DFT results

Task: estimate the r2SCAN result for Ta4SiP [P4/mcc].
Answer: calculated VBM–CBM gap 0.0 eV

Task: estimate the r2SCAN result for Ni(OH)2 [P41212].
Answer: calculated VBM–CBM gap 2.8 eV
When Ni(OH)2 (P-3m1) is measured, the band gap is 3.5 eV (powder, UV-Vis diffuse reflectance edge).

Task: estimate the r2SCAN result for TiRuP [P-62m].
Answer: calculated VBM–CBM gap 0.0 eV
When it is measured, the band gap is 0 eV (a metal, no gap).

Task: estimate the r2SCAN+rVV10 result for Ag2ZnTeI2 [Pmn21].
Answer: calculated VBM–CBM gap 1.8 eV

Q: What does PBEsol give for Sc2InN [P63/mmc]?
A: The calculated VBM–CBM gap is 0.0 eV.

Task: estimate the HSE06 result for KCu3S2 [C2/m].
Answer: calculated VBM–CBM gap 1.5 eV
When it is measured, the band gap is 1.46 eV (powder, UV-vis absorption).

Q: What does HSE06 give for YAgS2 [Pnma]?
A: The calculated VBM–CBM gap is 3.2 eV.

Q: What does HSE06 give for lead titanate (PbTiO3) [Cmcm]?
A: The calculated VBM–CBM gap is 4.4 eV.

Task: estimate the HSE06 result for CsLiHfSe3 [Cmcm].
Answer: calculated VBM–CBM gap 1.9 eV

Q: What does r2SCAN+rVV10 give for LuBi2O4Cl [P4/mmm]?
A: The calculated VBM–CBM gap is 1.8 eV.

Task: estimate the GW (G0W0@r2SCAN) result for La2MgO4 [I4/mmm].
Answer: calculated VBM–CBM gap 4.4 eV

Task: estimate the r2SCAN result for TaMoSb [P4/nmm].
Answer: calculated VBM–CBM gap 0.0 eV

Q: What does r2SCAN give for lithium tetrafluoroborate (LiBF4) [I-4]?
A: The calculated VBM–CBM gap is 9.2 eV.

Q: What does HSE06 give for K2LuInSe4 [R-3m]?
A: The calculated VBM–CBM gap is 2.3 eV.

Task: estimate the r2SCAN+rVV10 result for RbSrBi [P63/mmc].
Answer: calculated VBM–CBM gap 0.4 eV

Task: estimate the GW (G0W0@r2SCAN) result for LaAuO2 [P63/mmc].
Answer: calculated VBM–CBM gap 4.1 eV

Q: What does HSE06 give for Yb3SbN [Pm-3m]?
A: The calculated VBM–CBM gap is 0.0 eV.

Task: estimate the G0W0 with spin-orbit coupling result for Na2HgO2 [I4/mmm].
Answer: calculated VBM–CBM gap 3.4 eV

Task: estimate the G0W0 with spin-orbit coupling result for Tl2SeCl6 [Fm-3m].
Answer: calculated VBM–CBM gap 3.8 eV

Q: What does DD-r2SCANH with spin-orbit coupling give for KI [P63/mmc]?
A: The calculated VBM–CBM gap is 6.5 eV.
Experimentally, KI (Fm-3m) has a band gap of 6.3 eV.

Q: What does HSE06 give for Ba3ZnMoO7 [Cmcm]?
A: The calculated VBM–CBM gap is 3.2 eV.

Task: estimate the PBEsol result for orthorhombic germanium monosulfide.
Answer: calculated VBM–CBM gap 0.8 eV
Experimentally, it has a band gap of 1.74 eV (orthorhombic, 4.2 K).

Task: estimate the HSE06 result for Rb2Po2O5 [Pba2].
Answer: calculated VBM–CBM gap 2.3 eV

Q: What does HSE06 with spin-orbit coupling give for CsAuP [Cmce]?
A: The calculated VBM–CBM gap is 1.4 eV.